formula & space group & case & theory & remark & result & experimental value \\
\hline
HfSeTe & No. 187 & -1% biaxial strain in the (0001) plane & LDA & doubtful & near-Fermi-level density of states (DOS, window half-width ≈ 0.2 eV) 0.375 states/eV per atom & - \\
Hf₂SnGeO₈ & No. 65 & -0.75% biaxial strain in the (010) plane & r²SCAN & - & electron effective mass m* 0.38 m_e & - \\
V₂SnSiH₂ & No. 25 & - & LDA & - & near-Fermi-level density of states (DOS, window half-width ≈ 0.2 eV) 0.471 states/eV per atom & - \\
ZrSi2 & I4/mmm & - & GGA-PBE & without LO-TO splitting & highest optical phonon frequency at Γ 278 cm^-1 & - \\
Cs₃Gd₂Cl₆Br₃ & No. 167 & - & PBE+U & - & lattice parameter a 13.63 Å; lattice parameter c 19.36 Å & - \\
TaN & No. 109 & -1% biaxial strain in the (001) plane & GGA-PBEsol & - & volume 10.5 Å^3/atom & unstrained TaN (P6/mmm): volume = 11.31 Å³/atom (diffraction) \\
CsI & Fm-3m & +3% biaxial strain in the (001) plane & GGA-PBEsol & - & ρ 3.664 g cm⁻³; average nearest-neighbour interatomic distance 3.799 Å; distance from cesium to the closest atom in its first coordination shell 3.799 Å; distance from Cs to its farthest first-shell neighbor 3.937 Å; strain along the (001) plane normal -0.612 % & unstrained CsI (cubic, Pm-3m): density = 4.51 g/cm³ (298 K) \\
tetragonal La2CoO4 & I4/mmm & - & GGA-PBEsol & - & near-Fermi-level density of states (DOS, window half-width ≈ 0.2 eV) 0.463 states/eV per atom; DOS spin polarization near EF -59.85 %; largest local magnetic moment (spin contribution) 1.596 Bohr magnetons & La2CoO4 (Cmce): ordered moment = 2.9 μB (for Co) \\